First-principles data

crystal  space group  method  calculated band gap E<sub>g</sub> [eV]  experimental value
LaAg2GaS4  I-42m  DFT-HSE06  1.15  -
LiNbMoO6  Pc  DFT-r2SCAN  2.38  -
molybdenum ditelluride  P6<sub>3</sub>/mmc  HSE06+D3  0.87  band gap = 1.0 eV (2H)
Ba<sub>2</sub>GeSb<sub>4</sub>S<sub>10</sub>  P4<sub>2</sub>/mbc  DFT-HSE06  1.85  -
TlCuThTe3  Cmcm  DFT-HSE06  1.59  -
Cs<sub>2</sub>KAsO<sub>4</sub>  Imm2  GW (G₀W₀@r2SCAN)  5.77  -
sodium barium platinum hydride NaBaPtH<sub>5</sub>  Imm2  GW (G₀W₀@r2SCAN)  2.45  -
KCe(BO<sub>3</sub>)(TeO<sub>3</sub>)  R3  DFT-HSE06  3.27  -
calcium beryllium boride CaBeB  Pmma  r2SCAN+rVV10  0.00  -
RbSO3Br  P-3m1  DFT-HSE06  5.39  -
potassium tin nitride KSnN  P6<sub>3</sub>mc  DFT-HSE06  2.00  -
Li3Ni2  I41/amd  DFT-r2SCAN  0.00  -